Calculated properties

NiRu₂Al₃ (Cmmm), (010) facet, nonmagnetic calculation by r2SCAN => WF 4.80 eV
Ag₂InGaO₄ (P3̄m1) by r2SCAN => mass per unit volume 7.22 g cm⁻³, decomposition energy (negative if stable) 47 meV/atom, energy of cohesion 4.06 eV per atom
EuZnGe (P6₃/mmc) by r²SCAN+rVV10 => K0 59 GPa
ZrTiTe₄ (P2/m) by r²SCAN+rVV10 => shear modulus μ 20 GPa, modulus of elasticity in tension 49 GPa
Ba₅PbBi₂ (Cmcm) by r2SCAN => mass per unit volume 5.91 g cm⁻³, decomposition energy (negative if stable) 9 meV/atom, energy of cohesion 3.20 eV per atom, density of states at the Fermi level 0.04 per eV per atom
SrLaPt₂P₂ (P6̄m2) by r2SCAN => Wulff-shape surface energy Σγ_hkl A_hkl/ΣA_hkl 0.96 J/m^2, Wulff shape flatness 1.08, elongation ratio of the Wulff shape 1, ECS sphericity 0.91, E_f of a 5 nm nanoparticle -1.235 eV per atom
CaSnO₃ (Cmcm) by r2SCAN => electronic dielectric permittivity εel (r2SCAN meta-GGA) 3.92
hexagonal InGaO₃ by r²SCAN+rVV10 => volume per atom 11.4 Å^3/atom [experiment: volume = 11.42 Å³/atom (diffraction)]
EuRh₃B (Pm3̄m), (110) facet by r²SCAN+rVV10 => WF 3.86 eV
Ca₈Zn₇SnO₁₆ (Cm) by r²SCANh => E_form -2.32 eV per atom
W3Al2Si4 (C2), (131) surface by r2SCAN => specific surface energy 2.22 J/m^2
L12 TiPt₃, (211) facet by r2SCAN => specific surface energy 2.24 J/m^2